Calculated properties

With evGW0@r²SCAN, we obtain for chalcopyrite ZnGeAs₂ a calculated band-gap energy of 1.2 eV. Experimentally, it has a band gap of 1.15 eV (chalcopyrite, at Γ).
Calculations on Hf₃MoRu₂ (P4/mmm) with DFT (LDA) yield a calculated band-gap energy of 0.0 eV.
With TM, we obtain for Heusler FeCo₂In a calculated band-gap energy of 0.0 eV.
Calculations on Cd₄S₂SeTe (P3m1) with DFT (r2SCAN) yield a calculated band-gap energy of 0.4 eV.
Calculations on CsIO3 (Pmn21) with hybrid DFT (HSE06) yield a calculated band-gap energy of 4.5 eV. As measured, CsIO3 (R3m) has a band gap of 4.2 eV (powder).
Calculations on Ti₆Ga₂O (P-3m1) with hybrid DFT (HSE06) yield a calculated band-gap energy of 0.0 eV.
With DFT (r2SCAN), we obtain for sphalerite ZnTe (external pressure of 4 GPa) a calculated band-gap energy of 2.1 eV. When ZnTe (F-43m) at ambient pressure is measured, the band gap is 2.26 eV (298 K).
Calculations on BaAgPO₄ (I-4) with hybrid DFT (HSE06) yield a calculated band-gap energy of 4.1 eV.
With r²SCAN+SOC, we obtain for PdCu4Sb (F-43m) (+1.12% shear strain between [001] and [110]) a calculated band-gap energy of 0.0 eV.
Calculations on LuHOSe (P2₁/m) with DFT (PBEsol) yield a calculated band-gap energy of 2.1 eV.
With M06-2X, we obtain for Zn₃SSe₂ (P3m1) a calculated band-gap energy of 5.4 eV.
Calculations on Sr₂SnO₄ (Cmce) (external pressure of 5 GPa) with r²SCAN+D3(BJ) yield a calculated band-gap energy of 4.1 eV. Measurements on Sr2SnO4 (Cmce) at ambient pressure find an optical gap of 4.6 eV (roughly, at an unstated temperature, by optical absorption).